DFT results

LiNbO<sub>2</sub> in P6<sub>3</sub>/mmc, no. 194, Cd<sub>Li</sub> defect, 1 in 8 by r²SCAN => a 2.920 angstrom, lattice constant c 10.87 angstrom, average distance from the impurity site to the 6 nearest atoms 2.295 angstrom, relative variation of the volume per atom 5.363 %
AlGa<sub>2</sub>N<sub>2</sub>P in P6<sub>3</sub>mc, no. 186, Hg<sub>Ga</sub> defect (3-fold site), 25% Hg by r²SCAN => a 3.380 angstrom, lattice constant c 17.41 angstrom, average distance from the impurity site to the 3 nearest atoms 2.216 angstrom, relative variation of the volume per atom 5.017 %
MgGeP2 in I-42d by r²SCAN => a 5.759 angstrom, lattice constant c 10.61 angstrom
CrN<sub>2</sub>W in Cm, no. 8, Mo<sub>W</sub> defect, 1 in 8 by GGA-PBEsol => a 4.909 angstrom, lattice parameter b 2.875 angstrom, lattice constant c 5.500 angstrom, average distance from the impurity site to the 6 nearest atoms 2.138 angstrom, relative variation of the volume per atom -0.177 %
ordered In<sub>0.6</sub>Al<sub>0.4</sub>P<sub>0.2</sub>Sb<sub>0.8</sub> in R3m, no. 160, Sn<sub>Sb</sub> defect (site 2 of 4), 1 in 16 by r²SCAN => a 4.424 angstrom, lattice constant c 54.57 angstrom, average distance from the impurity site to the 4 nearest atoms 2.775 angstrom, relative variation of the volume per atom -0.106 %
K2NiF4-type Ca<sub>2</sub>O<sub>4</sub>Si, Sb<sub>Ca</sub> defect, 1 in 10 by r²SCAN => a 3.586 angstrom, lattice constant c 11.71 angstrom, average distance from the impurity site to the 9 nearest atoms 2.621 angstrom, relative variation of the volume per atom 1.744 %
Li<sub>2</sub>O in Fm-3m, no. 225 by GGA-PBEsol => a 4.586 angstrom, ρ 2.058 g/cc, mean nearest-neighbour (NN) spacing 1.986 angstrom, O–neighbour distance averaged over the 8 closest atoms 1.986 angstrom; vs expt.: a = 4.628 Å (antifluorite), density = 2.013 g/cm³ (CaF2 type)
ordered CsMg<sub>0.5</sub>Cd<sub>0.5</sub>P in P-4m2, no. 115, Ag<sub>Cd</sub> defect, 1 in 8 by r²SCAN => a 4.505 angstrom, lattice constant c 8.721 angstrom, average distance from the impurity site to the 4 nearest atoms 2.705 angstrom, relative variation of the volume per atom -0.285 %
Sc3As2 in Pnma by r²SCAN => a 7.141 angstrom, lattice parameter b 3.878 angstrom, lattice constant c 14.77 angstrom; vs expt.: a = 7.142, b = 3.87, c = 14.707 Å (cell quoted from ICSD 611359, on the paper's own axes)
AgAl<sub>5</sub>Ti<sub>2</sub> in P4/mmm, no. 123, Hg<sub>Al</sub> defect (next to 8 Al and 4 Ti), 1 in 20 by r²SCAN => a 4.036 angstrom, lattice constant c 7.805 angstrom, average distance from the impurity site to the 12 nearest atoms 2.879 angstrom, relative variation of the volume per atom 0.825 %
Ti4WRu3 in P4/mmm, Zr substituting for Ti (8-fold site), 1 in 16 by r²SCAN => a 3.089 angstrom, lattice constant c 12.55 angstrom, average distance from the impurity site to the 8 nearest atoms 2.712 angstrom, relative variation of the volume per atom 1.260 %
CrTa<sub>2</sub> in I4/mmm, no. 139 by r²SCAN => a 3.123 angstrom, lattice constant c 9.728 angstrom, ρ 14.48 g/cc, mean nearest-neighbour (NN) spacing 2.670 angstrom, minimum atomic pair distance r<sub>min</sub> 2.670 angstrom
V<sub>4</sub>W<sub>5</sub> in I4/mmm, no. 139 by r²SCAN => a 9.235 angstrom, lattice constant c 3.090 angstrom
AgAu<sub>2</sub>InSb<sub>2</sub> in P-4m2, no. 115 by r²SCAN => a 4.663 angstrom, lattice constant c 6.578 angstrom
ordered Ga<sub>0.5</sub>Al<sub>0.5</sub>As<sub>0.5</sub>Sb<sub>0.5</sub> in Pmm2, no. 25 by HSE => a 4.189 angstrom, lattice parameter b 4.193 angstrom, lattice constant c 11.78 angstrom, ρ 4.710 g/cc, mean nearest-neighbour (NN) spacing 2.545 angstrom, minimum atomic pair distance r<sub>min</sub> 2.493 angstrom
θ-TaN in P-6m2, Nb substituting for Ta, 12.5% Nb by r²SCAN => a 2.942 angstrom, lattice constant c 2.888 angstrom, average distance from the impurity site to the 6 nearest atoms 2.239 angstrom, relative variation of the volume per atom 0.052 %